Simulation summary

crystal, space group, system, method, remark, result, expt.
Cd2Zn3S4Te, #160, -, hybrid DFT (HSE06), -, calculated band gap 0.47 eV, -
BaLaIr, #156, -, LDA+SOC, doubtful: it includes the strain energy of another functional's geometry, enthalpy of formation -0.31 eV/atom, -
TaTiW8, #2, -, DFT (r2SCAN), -, cell parameter a 5.269 Å; b lattice parameter 5.270 Å; c 6.906 Å; density ρ 17.60 g/cm3; mean NN distance 2.733 Å, -
NiRu, #123, using the NiPt cell parameters, r2SCAN+SOC, -, N(E) within ~0.2 eV of E_F 1.317 states/eV per atom; maximum site-projected spin moment 0.035 μ_B, -
InScO3, #155, -, DFT (LDA), -, average electron effective mass 0.35 m_e, -
GeZr2S3Se3, #156, -0.75% (10-10) biaxial strain, r2SCAN+rVV10, -, c 17.84 Å; density ρ 4.747 g/cm3; mean NN distance 2.562 Å; shortest Se nearest-neighbour distance 2.561 Å; maximum first-shell bond length around selenium 2.682 Å; strain along the (10-10) plane normal 0.269 %, -
Ti2SSeTe2, #6, -, rVV10, -, enthalpy of formation -0.97 eV/atom, -
Sr3Ti2SnO9, P-3m1, -, r2SCAN+rVV10, -, enthalpy of formation -3.20 eV/atom, -
KAcPH, #129, -, DFT-PBEsol, -, harmonic average of the effective mass of holes over crystal directions 0.886 m_e; Hill-averaged shear modulus G_H 23.61 GPa; Young's modulus E in the Hill approximation 60.69 GPa; C11 94.77 GPa; C12 14.59 GPa, -
AgCuZn2, #123, -, DFT-PBEsol, -, calculated band gap 0.00 eV, -
Zn3CoN, #123, uniaxially strained by -1% along [001], SCAN+rVV10, -, average volume per atom 12.2 Å^3/atom, -
Ba4H4At3I, #107, -, hybrid DFT (HSE06), -, calculated band gap 3.59 eV, -
Zn2SiO4, #121, at 6 GPa, DFT-PBEsol, -, average volume per atom 11.7 Å^3/atom, Zn2SiO4 (R-3) at ambient pressure: volume 12.46 Å³/atom (diffraction)
LiHfRhSn, #216, -, DFT-PBEsol, -, enthalpy of formation -0.77 eV/atom, -
PdPtNi2Ge2, P4mm, -, DFT (LDA), -, N(E) within ~0.2 eV of E_F 0.191 states/eV per atom, -
Mg2Sc2Zn, I4/mmm, -, SCAN+rVV10, -, average volume per atom 21.1 Å^3/atom, -